Computed values

crystal & space group & theory & remark & ΔE$_{f}$ [eV atom⁻¹] & expt. \\
\hline
LaYAl2O6 & P4/mmm & DFT (PBE) & doubtful: it includes the strain energy of another functional's geometry & -3.20 & - \\
AgZn$_{3}$SbO$_{6}$ & R$\bar{3}$c & DFT (PBE) & doubtful: it includes the strain energy of another functional's geometry & -0.93 & - \\
HfZrS$_{4}$ & P2/m & SCAN & doubtful: it includes the strain energy of another functional's geometry & -1.82 & - \\
SnGeC14 & P-4m2 & DFT (PBE) & - & 1.02 & - \\
Nb2TeC & Imm2 & DFT (PBE) & doubtful: it includes the strain energy of another functional's geometry & 0.02 & - \\
In$_{7}$AlP$_{6}$Sb$_{2}$ & Pm & PBEsol+D3 & doubtful: it includes the strain energy of another functional's geometry & -0.17 & - \\
NiMn & R$\bar{3}$m & PET-OMat-S (machine-learned potential) & - & 0.06 & - \\
Na$_{2}$Mn$_{2}$AsBi & P4mm & MACE-MPA-0 (machine-learned potential) & - & -0.15 & - \\
Al4N3P & P3m1 & PBE+D3(BJ) & doubtful: the cell may not be fully relaxed & -0.64 & - \\
SnGe2S3 & C2/m & MACE-MPA-0 (machine-learned potential) & - & -0.26 & - \\
Mo$_{2}$CrN$_{3}$ & R$\bar{3}$ & DFT (PBE) & doubtful: it includes the strain energy of another functional's geometry & -0.42 & - \\
wurtzite MgO & - & DFT-LDA & - & -2.92 & MgO (Fm-3m): formation enthalpy = -601.7 kJ/mol, or -3.118 eV/atom (298 K, Kubaschewski thermochemical tables) \\
GeNi$_{3}$Si$_{4}$ & R3 & r2SCAN meta-GGA & doubtful: it includes the strain energy of another functional's geometry & 0.07 & - \\
Cs$_{3}$KAg$_{2}$As$_{2}$ & Pm & DFT (PBE) & - & -0.37 & - \\
Al$_{4}$PAsSb$_{2}$ & R3m & DFT (PBE) & - & -0.30 & - \\
Ge$_{3}$Sn$_{2}$SiN$_{8}$ & Pm & DFT (PBE) & doubtful: it includes the strain energy of another functional's geometry & 0.01 & - \\